Simulation summary

| Formula | Symmetry | System | lab value | Functional | Remark | Result |
|---|---|---|---|---|---|---|
| LaSbS2F2 | Pmn21 | biaxially strained by +1.5% in the (001) plane | - | PBEsol | without LO-TO splitting | ω_max(Γ) 363 cm-1 |
| Mg2CdZnSe2S2 | C2 | - | - | r2SCAN | without LO-TO splitting | ω_max(Γ) 342 cm-1 |
| zirconium titanium lead oxide Zr3TiPb2O4 | Amm2 | - | - | HSE06 | - | average DOS within approximately ±0.4 eV of the Fermi level 0.218 states/eV per atom; DOS spin polarization near E_F 7.72 %; maximum local spin moment 1.303 μB; energy relative to the composition-weighted average of Zr2PbO2 and Ti2PbO2 in their I4/mmm forms -20.04 meV/atom |
| K2SnTeO6 | R3 | - | - | r2SCAN+D3(BJ) | - | conduction-band effective mass 0.47 m_e |
| CsRb3Se2 | P-4m2 | on the lattice of CsRb3S2 | - | r2SCAN+D3(BJ) | - | computed smallest valence-to-conduction band gap at the same k-point 2.388 eV |
| Ta4WRe | P4/mmm | - | - | r2SCAN | - | average DOS within approximately ±0.2 eV of the Fermi level 0.630 states/eV per atom |
| Sc2Ti2O7 | C2/m | on the lattice of Sc2Si2O7 | - | PBE0 | - | computed smallest valence-to-conduction band gap at the same k-point 6.203 eV |
| titanium dioxide-II | Pbcn | ε_[010] = +1.2%, uniaxial | unstrained TiO2 (P42/mnm): volume 10.38 Å³/atom (diffraction) | mBEEF | - | mean atomic volume 10.3 A^3/atom |
| intermetallic Pt6ZnGa | Cmmm | - | - | HSE06 | - | computed VBM–CBM gap 0.00 eV |
| HfTaF6 | Fm-3m | on the lattice of HfVF6 | - | HSE06 | doubtful: a missing or small moment may come from starting with too little spin, or none | computed VBM–CBM gap 0.00 eV |
| gold lead arsenide AuPbAs | P3m1 | - | - | r2SCAN | - | mean atomic volume 24.5 A^3/atom |
| CrNi5 | Cmmm | - | - | HSE06 | doubtful | mean atomic volume 11.8 A^3/atom |
| MoAl | Pmma | on the lattice of MoPt | - | HISS | - | computed VBM–CBM gap 0.00 eV |
| L12 TiCo3 | Pm-3m | - | - | PET-OMat-S (machine-learned potential) | - | ΔH_f -0.27 eV per atom |
| Na2HfCl4Br2 | I4/m | - | - | r2SCAN+D3(BJ)-ATM | - | lowest ω_opt(Γ) (< 0 if imaginary) -52.87 cm-1; mean high-frequency relative permittivity 2.962; directionally averaged long-wavelength refractive index 1.721; birefringence (n_e − n_o) 0.071 |
| intermetallic Co2HfGa | P4/mmm | - | - | r2SCAN | - | average DOS within approximately ±0.4 eV of the Fermi level 0.655 states/eV per atom; maximum phonon frequency at Γ (simulation cell) 242.1 cm-1 |
| CsCl-type TiRu | - | ε_[111] = -1.5%, uniaxial | unstrained TiRu (B2, Pm-3m): band gap 0 eV (a metal, no gap) | HSE06 | - | computed VBM–CBM gap 0.00 eV |
| V3Nb3Pt2 | Pmm2 | on the lattice of Ta3Nb3Pt2 | - | r2SCAN | - | mean nearest-neighbour (NN) spacing 2.646 angstrom; ⟨d_NN⟩ (V site, 14-fold coordination) 2.999 angstrom |
| Na2H6GeO6 | R-3 | - | - | r2SCAN0 | - | computed VBM–CBM gap 7.37 eV |
| vanadium platinum oxide VPtO4 | I41md | - | - | TASK | not the ground state; doubtful | directionally averaged hole effective mass (harmonic mean) 1.167 m_e |
| Al3B2P3As2 | R3m | +1.5% biaxial (0001) strain at constant perpendicular cell length | - | OFR2 | - | energy relative to the unstrained structure 5.141 meV/atom; mean in-plane stress σ_∥ (positive = tensile) 3.094 GPa |
| Hg2Cd2SeTe3 | Fmm2 | - | - | optPBE-vdW | without LO-TO splitting | ω_max(Γ) 162 cm-1 |
| Ag2Cu | P63/mmc | on the lattice of Pt2Cu | - | HSE06 | - | computed VBM–CBM gap 0.00 eV |
| intermetallic Ir6Zn3ZrAl2 | Immm | - | - | PBEsol | - | mean atomic volume 14.0 A^3/atom |
| β-zirconium molybdate | - | - | a = 11.433, b = 7.935, c = 7.46 Å (single crystal, single-crystal diffraction, on the paper's own axes), density 4.771 g/cm³ (monoclinic, powder, X-ray density, X-ray diffraction) | r2SCAN | - | a-axis length 11.48 angstrom; b 7.919 angstrom; cell length c 7.481 angstrom; D_calc 4.749 g/cm³; mean nearest-neighbour (NN) spacing 1.828 angstrom; lattice angle β of the conventional cell 122.3 deg |
| MoWOF8 | Cm | - | - | PBEsol+DMFT | doubtful: the cells may be in different spin or electronic states, so their differences needn't come from the stated change | computed VBM–CBM gap 0.71 eV |
| Hf6MoWCo4 | I4/mmm | - | - | r2SCAN | - | D_calc 13.41 g/cm³; mean nearest-neighbour (NN) spacing 2.751 angstrom; a-axis length 4.540 angstrom; cell length c 19.05 angstrom; mean first-shell distance ⟨R⟩ for the Hf site 2.747 angstrom |
| intermetallic Co3PtMn4 | Im-3m | - | - | LDA | - | ΔH_f 0.16 eV per atom |
| MgSiO3 (magnesium metasilicate) | Ibam | - | MgSiO3 (Pbca): Poisson's ratio 0.215 (295 K, Voigt-Reuss-Hill average of measured elastic constants), Debye temperature 732 K (single crystal, from elastic constants, mean sound speed from measured single-crystal elastic constants); MgSiO3 (bridgmanite, Pnma): longitudinal speed of sound 10.94 km/s; MgSiO3 (enstatite, orthorhombic pyroxene): shear modulus 75.7 GPa (298 K, isotropic average); MgSiO3 (perovskite, Pnma): transverse speed of sound 6.57 km/s (298 K, Brillouin scattering); MgSiO3 (phase not stated): Young's modulus 90 GPa (ceramic) | MACE-MPA-0 (machine-learned potential) | - | G_Hill 35.84 GPa; VRH Young's modulus 98.06 GPa; ν_VRH 0.368; v_L (polycrystal) 8.613 km/s; shear sound speed (polycrystalline) 3.937 km/s; elastic Debye temperature θ_D 542.8 K |
| Hg2Zn3Se2Te3 | R3m | - | - | HSE06 | - | computed VBM–CBM gap 0.29 eV |
| intermetallic Pt5Au4 | I4/mmm | - | - | HSE06 | - | computed VBM–CBM gap 0.00 eV |
| GaAl3N2Bi2 | Cmm2 | - | - | LDA | - | average DOS within approximately ±0.2 eV of the Fermi level 0.220 states/eV per atom |